DFT results

## cobalt(III) fluoride (C2/c, monoclinic)
r2SCAN+U results
shear modulus: 34 GPa
modulus of elasticity in tension: 78 GPa

## silicon nitride (R-3, rhombohedral)
r2SCAN results
computed minimum direct band gap: 5.10 eV
experiment: Si3N4 (cubic spinel, Fd-3m): band gap = 4.8 eV (powder, soft X-ray absorption and emission spectroscopy)

## GaTi2SiN5 (C2/c, monoclinic)
r2SCAN results
net magnetization: 0.00 μ_B/atom

## CaBi2TeSe3 (R3m, rhombohedral)
r2SCAN results
density: 6.38 g cm⁻³
decomposition energy (negative if stable): 12 meV per atom
cohesive energy Ec: 3.28 eV per atom